Crystal, Symmetry, System, Functional, Remark, Result, experiment
C₈H₁₀ClN₃O, P1̄, pressurized to 1.5 GPa, r²SCAN+D3(BJ), without LO-TO splitting, maximum zone-center phonon frequency (no LO-TO splitting) 3584 cm^-1, -
PuGa₃, Pm3̄m, -, DFT-r2SCAN, -, mean atomic volume 19.0 Å³/atom, -
SnSi₅, C222, with the lattice vectors of GeSi₅, PBEsol0, -, "calculated direct gap E_g,dir 1.412 eV", -
Sc₃CuPd, P2/m, -, WC, -, average DOS within approximately ±0.2 eV of the Fermi level 1.037 states/eV per atom, -
MgFePd6, Cmcm, -, DFT-r2SCAN, -, mean atomic volume 14.8 Å³/atom, -
C₄H₈N₃O₄As, P1, pressurized to 1 GPa, rVV10, -, calculated band gap 3.25 eV, -
Ba₃Sr₃Ir₃Al₂Ga, Cm, "ε_[010] = -0.8%, uniaxial", DFT (LDA), -, average DOS within approximately ±0.4 eV of the Fermi level 0.827 states/eV per atom, -
Mg₂CdI₆, C2/m, pressurized to 4 GPa, HSE06+D3, -, electron band mass 0.48 m_0, -
MnFe3PdNi5, Pmm2, -, DFT-PBEsol, -, bulk modulus B 119 GPa, -
3R-AgInO₂, -, "[112̄0], [0001] shear strain component = +1.2%", DFT-HSE06, -, calculated band gap 1.62 eV, unstrained AgInO2 (R-3m): optical gap 1.9 eV (optical onset)
CoPd5, R32, -1% biaxial strain in the (0001) plane, DFT-PBEsol, -, calculated band gap 0.00 eV, -
HfMnCoSn, F4̄3m, -, DFT-HSE06, -, "calculated direct gap E_g,dir 1.385 eV; shear modulus (VRH average) 127.6 GPa; Young's modulus E in the Hill approximation 312.0 GPa; elastic modulus C11 351.2 GPa; elastic modulus C12 105.9 GPa; elastic modulus C44 131.0 GPa", -
Mg₂Pb₂S₃Se, Cmm2, -, DFT (LDA), -, harmonic average of the effective mass of holes over crystal directions 0.488 m_0, -
CaMnAs₂, I4/mmm, pressurized to 1.5 GPa, GAM, -, calculated band gap 0.00 eV, -
BaMgIn₃, I4̄m2, "ε_[100] = +0.75%, uniaxial", DFT-r2SCAN, -, mean atomic volume 29.6 Å³/atom, -
BiPSe₃, P2₁/m, -, DFT-r2SCAN, -, formation energy -0.11 eV/atom, -